Compound & Space group & Case & Theory & Remark & Result & measured \\
\hline
Y2NiCu & Amm2 & - & MACE-MPA-0 (machine-learned potential) & - & lowest optical phonon at the zone centre (negative if imaginary) 116.2 cm⁻¹ & - \\
Ti$_{4}$Pt$_{4}$Sn$_{3}$Si & P$\bar{4}$3m & - & r²SCAN & - & density 9.860 g/cm³; mean distance to the nearest neighbour 2.610 Å; lattice constant a 6.112 Å; mean distance from Sn to its 4 nearest neighbours 2.687 Å; mean distance from Si to its 4 nearest neighbours 2.533 Å & - \\
ZrCoNiZn & F$\bar{4}$3m & uniaxially strained by -0.5% along [111] & r²SCAN & - & density of states within about 0.2 eV of the Fermi level 0.813 states/eV per atom; mean Fermi velocity 3.114 10⁵ m/s; energy relative to the unstrained cell 0.220 meV/atom; uniaxial stress, positive in tension -1.063 GPa & - \\
Zr$_{3}$MoRu$_{2}$Si$_{3}$ & Amm2 & - & PBEsol & without LO-TO splitting & highest zone-center phonon frequency 411 cm⁻¹ & - \\
Ba$_{2}$PtO$_{4}$ & Pbam & - & HSE12 & without LO-TO splitting & highest zone-center phonon frequency 604 cm⁻¹ & - \\
AgAlSe2 & P-4m2 & +0.75% biaxial strain in the (001) plane & HSE06 & - & theoretical band gap 1.80 eV & unstrained AgAlSe2 (I-42d): band gap = 2.5 eV \\
IrSiTe & P2$_{1}$/c & - & GAM & - & volume 19.8 Å³ per atom & - \\
Rb$_{4}$SeTe & R$\bar{3}$m & -3.6% biaxial strain in (11$\bar{2}$0), no Poisson relaxation & r²SCAN & without LO-TO splitting & highest zone-center phonon frequency 120 cm⁻¹ & - \\
BaSrI$_{2}$Cl$_{2}$ & R3m & - & r²SCAN+D3(BJ)-ATM & - & volume 38.1 Å³ per atom & - \\
WRh3 & P63/mmc & - & LDA & - & density of states within about 0.2 eV of the Fermi level 0.726 states/eV per atom & - \\
ScZnGaSi & Pmmm & - & r²SCAN & - & density 5.398 g/cm³; mean distance to the nearest neighbour 2.787 Å; lattice constant a 3.923 Å; lattice constant b 3.961 Å; lattice constant c 4.122 Å; mean distance from the Si site to its 12 nearest neighbours 2.830 Å & - \\
Pb$_{2}$Mg$_{2}$S$_{3}$Se & R$\bar{3}$m & - & LDA & doubtful: the cell isn't fully relaxed & formation energy -0.97 eV per atom & - \\